Simulation summary

At the HSE06@PBE level, orthorhombic Cd2ZnS2Se(010) (Imm2) (12.2 Å thick) shows a calculated band gap of 2.4 eV.
At the LDA level, vacancy-ordered double perovskite Cs2SnCl6 (Fm-3m) shows a calculated smallest direct gap of 2.375 eV. As measured, Cs2SnCl6 (Fm-3m) has a band gap of 3.9 eV (vacancy-ordered double perovskite).
At the PBEsol+D3(BJ) level, cubic BP shows an energy of formation of -0.5 eV/atom. When BP (F-43m) is measured, the formation enthalpy is -27.6 kcal/mol, or -0.598 eV/atom (cubic, 298 K).
According to PET-OMat-S (machine-learned potential), Sn_{Al} (next to 9 Al and 3 Mo) in rhombohedral NbMoAl10 (R-3) (1 of 40 replaced) has a substitution energy of 1.0 eV.
According to PBE+D3(BJ), VPt2Se6 (C2/m) has a lattice constant a of 19.06 Å, a lattice constant b of 3.658 Å, a lattice constant c of 5.173 Å, a density of 8.424 g/cm³, a β of the conventional cell of 90.29 ° and a mean spacing of the layers of 5.173 Å.
According to PBE, tetragonal YTiSi(100) (P4/nmm) (8.1 Å thick) has a mean distance to the nearest neighbour of 2.717 Å, a distance between the film's outermost nuclei of 6.018 Å and a shortest distance between two atoms of 2.597 Å.
According to GFN1-xTB (tight binding), rock-salt AgBr has a volume of 25 Å³/atom. In experiments on AgBr (Fm-3m), the volume is 24.07 Å³/atom (diffraction).
According to SevenNet-l3i5 (machine-learned potential), a sheet of Hf2ZrSe3S3 (remark: doubtful: the cell and its end members may not have kept one structure) has an energy of mixing from Hf2ZrSe6 and Hf2ZrS6 as such sheets of 1.481 meV/atom.
According to PBEsol, the (110) surface of Cs (Fm-3m) (13.4 Å film) has a work function of 2.0 eV. As measured, Cs (bcc, Im-3m) has a work function of 2.18 eV (single crystal, (110) face).
At the PBEsol level, tetragonal Pt2Si(100) (I4/mmm) (5.9 Å thick) shows a work function of 5.1 eV. Experimentally, Pt2Si (I4/mmm) has a work function of 5.6 eV.
At the LDA level, the (110) surface of rock-salt ScN (Fm-3m) (11.2 Å film) (remark: doubtful: it includes the strain energy of another functional's geometry) shows a surface energy of 3.1 J/m2.
At the PBE level, rhombohedral HfNbC2(11-20) (R-3m) (9.7 Å thick) shows a mean distance to the nearest neighbour of 2.176 Å, a distance between the film's outermost nuclei of 7.975 Å and a shortest distance between two atoms of 2.085 Å.
At the PBEsol level, a (100) film of TaZrN (about 8 Å thick, with Al for the outermost Zr) shows a mean distance to the nearest neighbour of 2.089 Å, a height between the outermost atoms of 5.887 Å and a distance from a replaced site to the nearest atom of the rest of the film of 1.950 Å.
At the PBE level, a neutral Zn interstitial in Zn4TeSe2S (P-42m) (32-atom cell) shows a calculated widest gap near the Fermi level of 0.945 eV and a calculated gap between filled and empty levels of 0.000 eV.
According to PET-OMat-S (machine-learned potential), S substituting for P in Ca2SnPCl3 (P4/mmm) (1 in 4) has a substitution energy of -0.9 eV.
According to PET-OMat-S (machine-learned potential), Mn substituting for W in W (Im-3m) (1 in 32) has a substitution energy of 0.6 eV.
According to PBEsol, monoclinic MgHg2Zn3O6(100) (C2) (15.2 Å thick) has an ionization energy of 5.8 eV.
At the optB86b-vdW level, Sn_{Mo} in hexagonal MoC (P63/mmc) (1 of 18 replaced) shows a density of states within about 0.4 eV of the Fermi level of 0.358 states/eV per atom.
According to r2SCAN, Hf2N2S (P-3m1) has a lattice constant a of 3.569 Å and a lattice constant c of 6.400 Å.
According to HSE06@PBE, the (11-20) surface of NaBiS2 (R-3m) (8.0 Å film) has a calculated band gap of 2.5 eV. Experiment gives NaBiS2 (alloy, Fm-3m) a band gap of 1.4 eV (nanostructure, optical absorption).
According to PBE, a neutral Ni-on-Ge antisite in Ni2GeSi (P21/m) (32-atom cell) has a density of states within about 0.4 eV of the Fermi level of 0.410 states/eV per atom.
According to PBE, β-Sn(100) (I41/amd) (8.9 Å thick) has a mean distance to the nearest neighbour of 3.071 Å, a distance between the film's outermost nuclei of 5.983 Å and a shortest distance between two atoms of 3.068 Å.
According to PBEsol, orthorhombic TiSe(001) (Pnma) (6.2 Å thick) has a mean distance to the nearest neighbour of 2.525 Å, a distance between the film's outermost nuclei of 5.114 Å and a shortest distance between two atoms of 2.507 Å.
At the PET-OMAD-S (machine-learned potential) level, NaCl-type ScC(001) (18.5 Å thick) shows a surface energy of 1.4 J/m2.
At the SevenNet-l3i5 (machine-learned potential) level, Zr2TaSi9C12 (P31m) shows a shear modulus (Hill average) of 76.88 GPa, a Young's modulus (Hill average) of 202.9 GPa, a highest zone-centre vibration of the computed cell of 839.4 cm⁻¹, an energy of mixing from TaSi3C4 and ZrSi3C4 in the P3m1 structure of -22.77 meV/atom, a Poisson's ratio (Hill average) of 0.320 and a longitudinal speed of sound in a polycrystal of 8.067 km/s.
According to PBE, a sheet of Zr3Cl2F4 has an ionization energy of 4.5 eV.
According to MACE-MPA-0 (machine-learned potential), neutral Va_{O} (next to 2 Ti) in tetragonal Sr2TiRuO6 (P4/mmm) (30-atom host supercell, chemical potentials taken from the elemental phases) has a defect formation energy of 3.7 eV.
According to HSE06, rhombohedral InGa3AlP5(11-20) (R3m) (7.8 Å thick) has a calculated band gap of 2.0 eV.
According to r2SCAN, a sheet of monoclinic SbBr3 (C2/m) (number of layers: 1) has an ionization energy of 6.9 eV.
According to PBE, hexagonal AgRu (P-6m2) has a density of states within about 0.2 eV of the Fermi level of 1.472 states/eV per atom and a mean Fermi velocity of 3.265 10⁵ m/s.
At the r2SCAN level, ZnInGaTe4 (I-4) (remark: doubtful) shows a mean electron mass of 0.14 m_e.
At the r2SCAN level, B3 AlP(110) (7.7 Å thick) (remark: doubtful: it includes the strain energy of another functional's geometry) shows a surface energy of 1.0 J/m2.